Calculated properties

MgZnSiO4 (space group Imma), +2.4% uniaxial strain along [010], other dimensions held / MACE-MPA-0 (machine-learned potential) / strain-induced change in total energy: 4.549 meV atom⁻¹ / longitudinal stress in uniaxial tension (+) or compression (−): 6.031 GPa
Hf2Ni3Si4 (space group Cmce), +2% biaxial strain in the (001) plane / r2SCAN / longest Ni–neighbour distance in the first coordination sphere: 2.846 angstrom / lattice strain perpendicular to the (001) planes: -1.315 %
InN / PBE / cell volume per atom: 16.1 Å3/atom [experiment: volume 15.39 Å³/atom (diffraction)]
NbSnS4, sheet, +0.75% uniaxial strain in its plane, at right angles to a shortest lattice vector / LDA / vacuum work function: 5.88 eV